DFT results

Task: estimate the r²SCAN result for barium strontium hafnium oxide (BaSrHf2O6) (Imm2).
Answer: volume 14.2 Å³/atom

Task: estimate the r²SCAN result for cesium hexafluorogermanate (Cs<sub>2</sub>GeF<sub>6</sub>) (P-3m1, #164).
Answer: density 4.61 g/cm³, energy above competing phases 6 meV/atom and cohesive energy 4.18 eV/atom
When Cs2GeF6 (I1_1, Fm-3m) is measured, the density is 4.1 g/cm³.

Q: What does r²SCAN give for RbAlSn (P4/nmm)?
A: The phonon-limited resistivity at 300 K along the best direction is 43.30 μΩ cm, the ratio of the highest to the lowest resistivity by direction is 142.66, the phonon-limited resistivity at 77 K by Ziman's formula in r2SCAN is 12.80 μΩ cm, the rise of the phonon-limited resistivity with temperature at 300 K in r2SCAN is 0.351 % per K, the Drude lifetime of the electrons at 300 K in r2SCAN is 10.2 fs and the plasma energy in r2SCAN is 2.72 eV.

Q: What does r2SCAN+rVV10 give for Cs<sub>2</sub>K<sub>8</sub>U<sub>5</sub>O<sub>20</sub> (I4/mmm, #139)?
A: The volume is 18.1 Å³/atom.

Task: estimate the r2SCAN, of the electrons alone, at long wavelengths result for SnP<sub>2</sub>Se<sub>6</sub> (Fdd2, #43).
Answer: birefringence 0.508 and refractive index 2.528

Q: What does r²SCAN give for SrPbAlNbO<sub>6</sub> (P4<sub>2</sub>/mmc, #131)?
A: The density is 7.10 g/cm³, the energy above competing phases is 22 meV/atom and the cohesive energy is 5.99 eV/atom.

Task: estimate the GGA-PBEsol result for Cs<sub>2</sub>SrSiO<sub>4</sub> (P2<sub>1</sub>/m, #11).
Answer: net moment 0.00 μB/atom

Task: estimate the r²SCAN result for Li<sub>2</sub>Th(CN<sub>2</sub>)<sub>3</sub> (P3<sub>1</sub>12, #151).
Answer: net moment 0.00 μB/atom

Q: What does r2SCAN+D4 give for CdSb<sub>2</sub>S<sub>4</sub> (C2/m, #12)?
A: The net moment is 0.00 μB/atom.

Q: What does rev-vdW-DF2 give for HfClF3 (P21/m)?
A: The density is 5.22 g/cm³ and the energy above competing phases is 66 meV/atom.

Q: What does r2SCAN with independent particles and HSE06's gap, where absorption reaches 1 per μm give for Ba3Ge2O4Te3 (R3m) (remark: by direct transitions alone, 0.14 eV above the indirect gap)?
A: The photon energy at which absorption reaches 1 per μm is 2.24 eV.

Q: What does HSE give for AgIn<sub>2</sub>Se<sub>3</sub>I (P1, #1)?
A: The calculated least direct gap is 1.81 eV.

Task: estimate the r2SCAN+rVV10 result for ZnAl<sub>2</sub>SiP<sub>4</sub> (Pmn2<sub>1</sub>, #31).
Answer: energy of formation -0.55 eV/atom

Q: What does r²SCAN give for CsBeSb (P6<sub>3</sub>/mmc, #194)?
A: The energy of formation is -0.32 eV/atom.

Q: What does GGA-PBEsol give for Li<sub>2</sub>CuSi (F-43m, #216)?
A: The logarithmic mean energy of the phonons that couple is 25.8 meV and the product of λ and the phonons' mean square energy is 319 meV².

Q: What does r2SCAN+rVV10 give for La2ThBe3Si3 (I41md)?
A: The largest atomic moment is 0.10 μB, the magnetisation is 0.05 T and the size of the spin polarisation at Fermi level is 7 %.

Q: What does r²SCAN give for AgO<sub>2</sub> (P4<sub>2</sub>/mnm, #136)?
A: The net moment is 0.00 μB/atom.

Task: estimate the r²SCAN result for BaPd<sub>3</sub>Al<sub>2</sub> (P6/mmm, #191).
Answer: volume 19.3 Å³/atom

Q: What does r2SCAN+rVV10 give for BaZnBi2 (I4/mmm)?
A: The density is 8.15 g/cm³, the energy above competing phases is 1 meV/atom, the cohesive energy is 2.87 eV/atom and the states at Fermi level is 0.14 per eV per atom.
Experimentally, it has a density of 7.98 g/cm³ (SrZnBi2 type, single crystal, X-ray density, X-ray diffraction).

Q: What does r2SCAN+rVV10 give for TlIn3I2Br2 (Pmm2)?
A: The volume is 34.1 Å³/atom.

Task: estimate the r²SCAN result for AcPtSn (P-62m, #189).
Answer: density 11.62 g/cm³, energy above competing phases -31 meV/atom, cohesive energy 5.24 eV/atom and states at Fermi level 0.28 per eV per atom

Task: estimate the r²SCAN result for BaSn3 (P63/mmc).
Answer: phonon-limited resistivity at 300 K 41.4 μΩ cm
Experimentally, it has a resistivity of 200 μΩ cm (single crystal, 300 K, four-probe).

Task: estimate the r²SCAN result for V<sub>5</sub>Mo<sub>7</sub>P<sub>4</sub> (C2, #5).
Answer: net moment 0.00 μB/atom

Q: What does DFT-LDA give for lithium dihydrogen arsenate (LiH<sub>2</sub>AsO<sub>4</sub>) (Fdd2, #43) (compare: mixture)?
A: The volume in LDA is 10.03 Å³ per atom and the formation energy in LDA is -1.621 eV per atom.
Experiment gives LiH2AsO4 (Pna21) a volume of 11.31 Å³/atom (diffraction).